Q: What does DFT-r2SCAN give for ordered InP0.375As0.5Sb0.125 in Pm?
A: The formation energy per atom is -0.34 eV atom⁻¹.

Task: estimate the DD-RSH-CAM result for CaAg2GeS4 in I222 (+1.5% strain along the [100] axis, no transverse cell relaxation).
Answer: computed lowest direct bandgap 2.410 eV

Q: What does DFT-r2SCAN give for LiCu3SSe in P3m1 (remark: doubtful)?
A: The mean clamped-ion dielectric constant is 7.170 and the static refractive index n(0) averaged over directions is 2.678.

Q: What does HSE06+BSE give for Ba2BiNbO6 in R-3 ((0001)-plane biaxial strain: -1%)?
A: The refractive index at 589 nm including excitonic effects is 2.553.

Q: What does PET-OMat-S (machine-learned potential) give for Mo6GaSb in Pm-3?
A: The formation energy per atom is -0.03 eV atom⁻¹.

Task: estimate the DFT-HSE06 result for InTaO4 in Cmmm (in the GaTaO4 lattice) (remark: without LO-TO splitting).
Answer: highest optical phonon frequency at Γ 975 1/cm
Measurements on unstrained InTaO4 (P2/c) find a highest zone-centre phonon of 829 cm⁻¹ (powder, Raman scattering).

Q: What does HISS+SOC give for KAuBr2 in P6_3/mmc?
A: The elastic stiffness c13 is 8.66 GPa, the elastic stiffness c33 is 22.19 GPa, the elastic stiffness c44 is 0.74 GPa and the Voigt-Reuss-Hill Poisson ratio ν_VRH is 0.417.

Task: estimate the r2SCAN+SOC result for TiAlCo2 in P4/mmm.
Answer: mean density of states in a window of roughly ±0.4 eV centred on E_F 0.321 states/eV per atom, highest spin moment of any atom 0.873 μ_B and maximum absolute local orbital moment 0.020 μ_B
Experiment gives TiAlCo2 (Fm-3m) an ordered moment of 0.35 μB (for Co).